Computed values

Compound, Space group, Case, Functional, Remark, Result, observed
Hf2 Mo1 S6, "R-3, #148", -, r²SCAN+rVV10, -, volume 21.1 Å³/atom, -
Si1 Ti1 W1, "Pmmn, #59", -, r²SCAN, -, electron-phonon coupling constant λ 0.632; electrons' mean free path at 300 K 3.470 nm, -
Mg2CdHgS2Se2, Pmm2, +3% biaxial strain in the (010) plane, GGA-PBEsol, -, calculated band gap 0.97 eV, -
scandium orthoaluminate (ScAlO3), "Pmc2_1, #26", -, PET-OMat-S (machine-learned potential), -, bulk modulus 187 GPa, ScAlO3 (Pnma): bulk modulus 218 GPa (isothermal equation of state from diffraction to 5.2 GPa)
In1 Ni5 P1, "P4/mmm, #123", -, LDA, -, density of states within about 0.2 eV of the Fermi level 0.231 states/eV per atom, -
iron diarsenide (FeAs2), "Pnnm, #58", -, GGA-PBEsol, without LO-TO splitting, top optical phonon 342 cm-1, -
Cs1 Rb1 Se1 Zn1, "F-43m, #216", -, PBEsol+D3(BJ), -, mean electron mass 0.29 m_e, -
Hg2Zn2STe3, Pm, -, HSE, -, calculated smallest direct gap 0.282 eV, -
Ag1 Cu1 Ni1 Ta1, "I-4m2, #119", in the unit cell of TaRhNiCu, r²SCAN+rVV10, -, net moment 0.15 μB/atom, -
Nb4Mo3Pt, Pmmm, -, GGA-PBEsol, -, density of states within about 0.4 eV of the Fermi level 0.724 states/eV per atom, -
Bi2 Cu1 O2 Y2 Zn1, "P-4m2, #115", -, r²SCAN, -, density of states within about 0.2 eV of the Fermi level 0.142 states/eV per atom, -
MgZnO2, P-4m2, -, LDA, -, shear modulus (Hill average) 44.76 GPa; Young's modulus (Hill average) 121.7 GPa; elastic constant C11 232.3 GPa; elastic constant C12 79.48 GPa; elastic constant C13 130.4 GPa, -
Al1 Ga1 Se1 Te2, "Cmc2_1, #36", -, r²SCAN+D3(BJ), -, highest zone-centre vibration of the computed cell 299.2 cm⁻¹; energy of mixing from GaAlSe3 and GaAlTe3 in the Cmc21 structure 10.99 meV/atom, -
SrMg5, P6/mmm, on the lattice of SrIn5, GGA-PBEsol, -, mean distance to the nearest neighbour 3.129 Å; mean distance from the Mg site to its first shell of neighbours 3.340 Å, -
SrCaSb4, P-1, -0.5% biaxial strain in the (001) plane, HISS, -, volume 30.8 Å³/atom, -
Al2 N1 P1, "R3m, #160", -, SevenNet-l3i5 (machine-learned potential), without LO-TO splitting, top optical phonon 594 cm-1, -
Hf2NbRh6Zn3, Immm, -, r²SCAN, -, longest distance from Rh to its first shell of neighbours 3.178 Å, -
Ba2AgCuTe2F2, P-4m2, -, GGA-PBEsol, -, volume 23.0 Å³/atom, -
ordered In0.2Al0.8P0.8Sb0.2, "R3m, #160", -, GGA-PBEsol, -, lowest optical phonon at the zone centre (negative if imaginary) 38.99 cm⁻¹, -
Sn2S3, R-3m, -, r²SCAN+rVV10, -, density 4.796 g/cm³; mean distance to the nearest neighbour 2.644 Å; lattice constant a 3.845 Å; lattice constant c 27.06 Å; mean distance from the S site to its first shell of neighbours 2.703 Å, "Sn2S3 (ottemannite, Pnma): density 4.87 g/cm³ (synthetic)"
B2 RuAl, Pm-3m, +3% shear strain between [001] and [110], GGA-PBEsol, without LO-TO splitting, top optical phonon 345 cm-1, -
Pt1 Ta2 Ti3, "R-3m, #166", -, GGA-PBEsol, -, calculated band gap 0.00 eV, -
As2 Ba1 Sr2, "P-3m1, #164", -, PBEsol+D3, -, mean electron mass 0.54 m_e, -
Co2TiSi2, I4/mmm, on the lattice of Co2HfSi2, GGA-PBEsol, -, "resistivity times mean free path, ρλ (along c) 7.927 10⁻¹⁶ Ω m²", -
h-magnesium monoxide, "P6_3/mmc, #194", under biaxial strain of +0.75% in the (11-20) plane, TPSSh, -, "calculated smallest direct gap 4.289 eV; energy relative to the unstrained cell 0.789 meV/atom; mean in-plane stress, positive in tension 1.426 GPa", unstrained MgO (Fm-3m): band gap 7.7 eV (approximate)
Mn1 O6 Pb2 Te1, "Fm-3m, #225", -, LDA+U, not the ground state, largest spin moment on one atom 4.468 μB, -
TiAgInSn, Pmmm, on the lattice of ZrAgInSn, r²SCAN, -, mean distance to the nearest neighbour 3.031 Å; mean distance from the Ti site to its 12 nearest neighbours 3.099 Å, -
ordered CuGa0.5In1.5, "P-4m2, #115", -, MACE-MPA-0 (machine-learned potential), -, lowest optical phonon at the zone centre (negative if imaginary) 51.80 cm⁻¹, -
TiAl3, P63/mmc, -, LDA, -, density of states within about 0.2 eV of the Fermi level 0.617 states/eV per atom, -
S2 Sb1, "P2_1, #4", -, rVV10, -, volume 24.7 Å³/atom, -
Br6 Cs1 V1, "C2/m, #12", -, HSE, -, energy of formation -1.07 eV/atom, -
SnSi3O8, Pmmm, -, LDA, -, bulk modulus 280 GPa, -